Sr2SiCO6 (space group R32) (+2% biaxial strain in the (0001) plane) was studied in PET-OMat-S (machine-learned potential), where its volume per atom equals 16.0 Å³ per atom.
Within rev-vdW-DF2, rhombohedral Sn2SiC (space group R3m, #160) is found to have a volume per atom of 20.4 Å³ per atom.
double perovskite CaBa2TeO6 (external pressure of 6 GPa) was studied in PBEsol (remark: doubtful), where its lowest ω_opt(Γ) (< 0 if imaginary) equals 12.37 1/cm.
trigonal barium antimonate (BaSb2O6) (space group P-31m, #162) was studied in MACE-MPA-0 (machine-learned potential), where its volume per atom equals 16.4 Å³ per atom. When it is measured, the volume is 15.59 Å³/atom (294 K, diffraction).
Within PBEsol, tetragonal LiH2N (ε_biax = -1.5% in the (110) plane) is found to have a static dielectric constant κ of 6.5.
cubic Cd4TeS3 (space group P-43m, #215) was studied in PBE, where its electron effective mass equals 0.10 m₀.
rutile HfO2 (space group P42/mnm) was studied in revTPSS, where its volume per atom equals 12.5 Å³ per atom. Experiment gives HfO2 (P21/c) a volume of 11.53 Å³/atom (diffraction).
Within PET-OMat-S (machine-learned potential), orthorhombic TiIrSi2 (space group Pmn21, #31) is found to have an enthalpy of formation of -0.57 eV/atom.